Calculated properties

DFT (PBE) gives Cs2RbBiF6 [Fm-3m] (+1.6% biaxial strain in the (001) plane, other dimensions held) a calculated band-gap energy of 4.69 eV.
Experimentally, WMoS2Se2 (alloy, P63/mmc) has an optical gap of 1.74 eV (nanostructure, UV-Vis absorbance). HSE06@PBE predicts that WMoS2Se2 [P-6m2] (+1% biaxial strain in the (0001) plane, other dimensions held) has a calculated band-gap energy of 0.97 eV.